crystal, symmetry, system, theory, computed smallest direct gap [eV], expt.
CaF2, Fm-3m, -, sX-LDA, 9.630, smallest direct gap 12.1 eV (far-UV reflectance)
PbCaO2S, "P4mm, no. 99", in the CaSnO2S lattice, LAK, 0.601, -